Calculated properties

## monoclinic Nb4AsP3 [C2, monoclinic]
PET-OMAD-S (machine-learned potential) results
lowest optical phonon at the zone centre (negative if imaginary): 129.5 cm⁻¹

## monoclinic Ta3Nb2C5 [C2/m, monoclinic]
DFT-r2SCAN results
density of states within about 0.2 eV of the Fermi level: 0.332 states/eV per atom

## Sr2ZnTeO6 [I4/m]
DFT-PBEsol results
formation energy: -2.12 eV per atom

## SiGe5Sb8 [Pm]
DFT-PBE results
formation energy: 0.24 eV per atom

## orthorhombic ZnGeN2 [Ima2, orthorhombic]
DFT-PBEsol results
formation energy: 0.13 eV per atom

## W2MoCrN4 [P-3m1]
DFT-r2SCAN results
remark: doubtful: it includes the strain energy of another functional's geometry
formation energy: -0.45 eV per atom

## orthorhombic PdNiAg2 [Pmmm, orthorhombic], alternating spin-up and spin-down (010) planes
DFT-PBEsol results
remark: doubtful
density of states within about 0.4 eV of the Fermi level: 0.965 states/eV per atom

## alpha-Sn [Fd-3m, cubic]
RPBE results
volume: 38.4 Å³ per atom
experimental value: volume 34.19 Å³/atom (diffraction)